Simulation summary

## Y3AlN4 [#65], Cmmm order
PET-MAD-S 1.6 (machine-learned potential) results
cell volume per atom: 13.3 Å³/atom

## BiSbTe3 [#160]
DFT (LDA) results
cell volume per atom: 32.2 Å³/atom

## PdAu [#221]
EAM (force field) results
cell volume per atom: 16.1 Å³/atom

## RbFeBr4 [#123]
DFT-PBEsol results
cell volume per atom: 34.0 Å³/atom

## I [Fmmm], at 2 GPa
DFT (LDA) results
cell volume per atom: 34.4 Å³/atom
observed: I (Cmce) at ambient pressure: volume = 41.15 Å³/atom (100 K, diffraction)

## Rh2Co4Ni [#44], -1.6% biaxial strain in the (100) plane
PET-OMat-S (machine-learned potential) results
cell volume per atom: 11.6 Å³/atom

## CdI2-type SnSe2, at 3 GPa
r²SCAN+D3(BJ) results
cell volume per atom: 24.3 Å³/atom
observed: SnSe2 (P-3m1) at ambient pressure: volume = 25.64 Å³/atom (diffraction)

## AgAuB2C2 [#164], -1% biaxial strain in the (0001) plane
rev-vdW-DF2 results
cell volume per atom: 11.0 Å³/atom

## Y2GeSiO7 [#12], -2% uniaxial strain along [100]
PET-OMAD-S (machine-learned potential) results
cell volume per atom: 13.4 Å³/atom

## rhombohedral Sb [#166], +2.4% uniaxial strain along [0001]
DFT-PBE results
cell volume per atom: 32.0 Å³/atom
observed: unstrained Sb (R-3m): volume = 30.14 Å³/atom (diffraction)

## InGaN2 [#115]
DFT-PBEsol results
cell volume per atom: 13.3 Å³/atom

## SnGeSe2 [#26], -3% uniaxial strain along [100]
DFT (LDA) results
cell volume per atom: 23.3 Å³/atom

## InF [#225]
rVV10 results
cell volume per atom: 21.1 Å³/atom

## In2PAs [P-4m2], +0.5% biaxial strain in the (001) plane
DFT-PBEsol results
cell volume per atom: 26.7 Å³/atom

## Ba3ZrTi2O9 [#65]
DFT-PBE results
cell volume per atom: 13.7 Å³/atom

## InGaPAs [#25]
DFT (LDA) results
cell volume per atom: 23.5 Å³/atom

## alpha-Ti [P63/mmc]
DFT-r2SCAN results
cell volume per atom: 17.3 Å³/atom
observed: volume = 17.66 Å³/atom (diffraction)

## Si3CGe2 [P3m1]
DFT (LDA) results
cell volume per atom: 17.1 Å³/atom

## Co2ZrSi2 [I4/mmm], -1% biaxial strain in the (001) plane
DFT-PBEsol results
cell volume per atom: 13.0 Å³/atom

## Bi2O2Se [#139], -2.4% uniaxial strain along [001]
PBE+D3(BJ) results
cell volume per atom: 18.2 Å³/atom
observed: unstrained Bi2O2Se (I4/mmm): volume = 18.49 Å³/atom (diffraction)

## CoPdSi4 [#166], -1% uniaxial strain along [0001]
DFT-PBEsol results
cell volume per atom: 14.0 Å³/atom

## TiS2 [P-3m1]
DFT (LDA) results
cell volume per atom: 17.4 Å³/atom
observed: volume = 19.14 Å³/atom (diffraction)

## YRuB [P-62m]
DFT-PBEsol results
cell volume per atom: 14.5 Å³/atom

## Hf2ZrCN2 [#107]
DFT-PBEsol results
cell volume per atom: 11.8 Å³/atom

## ScPb2TaO6 [#38], -1% uniaxial strain along [001]
WC results
cell volume per atom: 13.4 Å³/atom

## rock-salt VO [Fm-3m]
DFT-r2SCAN results
cell volume per atom: 9.1 Å³/atom
observed: volume = 8.74 Å³/atom (diffraction)

## Lu2InN3 [#71]
SevenNet-0+D3(BJ) (machine-learned potential) results
cell volume per atom: 13.0 Å³/atom

## TiCuAl4 [Amm2], -0.5% biaxial strain in the (001) plane
DFT-PBE results
cell volume per atom: 15.1 Å³/atom

## HfTi2VO8 [Cm], +3% biaxial strain in the (001) plane
SevenNet-0+D3(BJ) (machine-learned potential) results
cell volume per atom: 13.1 Å³/atom

## MgCl2 [#194]
vdW-DF-cx results
cell volume per atom: 26.6 Å³/atom
observed: MgCl2 (P-3m1): volume = 22.68 Å³/atom (diffraction)

## TaMoCuAl5 [P4/mmm], -3% biaxial strain in the (001) plane
SevenNet-0 (machine-learned potential) results
cell volume per atom: 14.7 Å³/atom

## BiPb2TaO6 [Fm-3m]
DFT-PBE results
cell volume per atom: 15.9 Å³/atom